Simulation summary

We ran HSE06 on BaSrFe2C6 (barium strontium iron carbide) (Fm-3m, no. 225) (on the lattice of BaSrFe2O6) and found that its density of states within about 0.2 eV of the Fermi level is 0.369 states/eV per atom, its spin polarisation near the Fermi level is 62.16 % and its largest spin moment on one atom is 2.213 μB.

When intermetallic Nb3Mo4 (R3m, no. 160) is calculated with PBEsol, the density of states within about 0.2 eV of the Fermi level is 0.539 states/eV per atom, the shear modulus (Hill average) is 98.06 GPa, the Young's modulus (Hill average) is 258.8 GPa, the elastic constant C11 is 362.6 GPa, the elastic constant C12 is 167.0 GPa and the elastic constant C13 is 189.7 GPa.

We ran r2SCAN on YSc2InN (yttrium scandium indium nitride) (P4/mmm, no. 123) and found that its density of states within about 0.2 eV of the Fermi level is 0.473 states/eV per atom, its Drude plasma energy (mean over directions) is 2.949 eV, its Drude plasma energy (in the basal plane) is 2.940 eV, its Drude plasma energy (along c) is 2.966 eV, its resistivity times mean free path, ρλ (mean over directions) is 20.96 10⁻¹⁶ Ω m² and its resistivity times mean free path, ρλ (in the basal plane) is 20.84 10⁻¹⁶ Ω m².

We ran PBEsol+SOC on MgLa2VO6 (magnesium lanthanum vanadium oxide) (R-3, no. 148) and found that its density of states within about 0.2 eV of the Fermi level is 0.460 states/eV per atom, its largest spin moment on one atom is 0.902 μB and its largest orbital moment on one atom, in size is 0.024 μB.

When LuScSe2 (lutetium scandium selenide) (R3m, no. 160) is calculated with WC, the density of states within about 0.2 eV of the Fermi level is 0.366 states/eV per atom and the mean Fermi velocity is 3.020 10⁵ m/s.

When intermetallic CoIr7 (Fm-3m, no. 225) is calculated with mBEEF, the density of states within about 0.2 eV of the Fermi level is 0.799 states/eV per atom, the spin polarisation near the Fermi level is 1.19 % and the largest spin moment on one atom is 2.206 μB.

When Sb3GaN4 (P3m1, no. 156) is calculated with HSE06, the density of states within about 0.2 eV of the Fermi level is 0.256 states/eV per atom.

When Al4NAs3 (Pmm2, no. 25) is calculated with r2SCAN, the density of states within about 0.2 eV of the Fermi level is 0.021 states/eV per atom.

We ran WC+SOC on ScPt2In (Fm-3m) and found that its density of states within about 0.2 eV of the Fermi level is 0.468 states/eV per atom and its mean Fermi velocity is 6.968 10⁵ m/s.

When Os3As2 (P-3m1) (+4.5% shear strain between [0001] and [11-20]) is calculated with rev-vdW-DF2, the density of states within about 0.2 eV of the Fermi level is 0.724 states/eV per atom, the energy relative to the unstrained cell is 8.571 meV/atom and the shear stress is 3.765 GPa.

We ran BEEF-vdW on intermetallic PdAg2Sn4 (R-3m, no. 166) and found that its density of states within about 0.2 eV of the Fermi level is 0.479 states/eV per atom.

When intermetallic CdZnSn (P6_3mc, no. 186) (on the lattice of MgZnSn) is calculated with PBEsol, the density of states within about 0.2 eV of the Fermi level is 0.339 states/eV per atom, the Drude plasma energy (mean over directions) is 7.075 eV, the Drude plasma energy (in the basal plane) is 7.462 eV, the Drude plasma energy (along c) is 6.230 eV, the resistivity times mean free path, ρλ (mean over directions) is 10.51 10⁻¹⁶ Ω m² and the resistivity times mean free path, ρλ (in the basal plane) is 9.415 10⁻¹⁶ Ω m².

We ran PBEsol on BaOsO3 (Pm-3m) (at 8 GPa) and found that its density of states within about 0.2 eV of the Fermi level is 0.786 states/eV per atom.

When CaMgGe3 (calcium magnesium germanide) (Pmn2_1, no. 31) is calculated with optB88-vdW, the density of states within about 0.2 eV of the Fermi level is 0.161 states/eV per atom.

When intermetallic ZrZn2Ga (P4/mmm, no. 123) is calculated with TPSS, the density of states within about 0.2 eV of the Fermi level is 0.316 states/eV per atom and the mean Fermi velocity is 6.344 10⁵ m/s.

We ran PBEsol on Pt3PdSi2 (platinum palladium silicide) (C222, no. 21) and found that its density of states within about 0.2 eV of the Fermi level is 0.303 states/eV per atom, its shear modulus (Hill average) is 65.89 GPa, its Young's modulus (Hill average) is 179.6 GPa, its Drude plasma energy (mean over directions) is 6.994 eV, its resistivity times mean free path, ρλ (mean over directions) is 10.58 10⁻¹⁶ Ω m² and its Poisson's ratio (Hill average) is 0.363.

When ScGeO (P4/nmm, no. 129) is calculated with vdW-DF3-opt2 (remark: doubtful), the density of states within about 0.2 eV of the Fermi level is 0.387 states/eV per atom.

When ordered WSi0.5Ge1.5 (C2, no. 5) is calculated with SCAN, the density of states within about 0.2 eV of the Fermi level is 0.405 states/eV per atom.

When GePb4C (Cm) is calculated with HSE06, the density of states within about 0.2 eV of the Fermi level is 0.250 states/eV per atom.

We ran WC on intermetallic Sc2Ru3Ir (R-3m, no. 166) and found that its density of states within about 0.2 eV of the Fermi level is 0.878 states/eV per atom.

We ran HSE06 on intermetallic CuGa7 (Fm-3m, no. 225) (on the lattice of AgGa7) and found that its density of states within about 0.2 eV of the Fermi level is 0.278 states/eV per atom.

We ran r2SCAN+D4 on In3BAs3Sb (Pmm2, no. 25) and found that its density of states within about 0.2 eV of the Fermi level is 0.052 states/eV per atom.

We ran HISS on γ′-Ni3Al (Pm-3m) and found that its density of states within about 0.2 eV of the Fermi level is 0.207 states/eV per atom, its spin polarisation near the Fermi level is 26.32 % and its largest spin moment on one atom is 0.536 μB. Experiment gives it an ordered moment of 0.075 μB (cubic Cu3Au type (L1_2), for Ni, magnetisation).

We ran PBEsol on RuNbCN (Amm2) (on the lattice of RuMoCN) (remark: doubtful: the average over energy may be far from the value at the Fermi level itself, and can even change the other way) and found that its density of states within about 0.2 eV of the Fermi level is 0.467 states/eV per atom.